Computed values

hexagonal-diamond Ge in P63/mmc, +2.4% shear strain between [11-20] and [0001] by Tersoff (force field) (remark: without LO-TO splitting) → highest Γ-point phonon frequency 335 cm⁻¹; vs expt.: unstrained Ge (4-layer polytype, P63/mmc): highest zone-centre phonon = 299 cm⁻¹ (powder, Raman)
Fe₇PtPd₆ in P4/mmm, +1.5% (001) biaxial strain, out-of-plane dimension fixed by GGA-PBEsol → density of states within about 0.4 eV of the Fermi energy 0.786 states/eV per atom, spin polarisation in the vicinity of the Fermi level -61.02 %, largest local magnetic moment (spin contribution) 2.948 μB, avg. in-plane stress (+ = tension) 6.117 GPa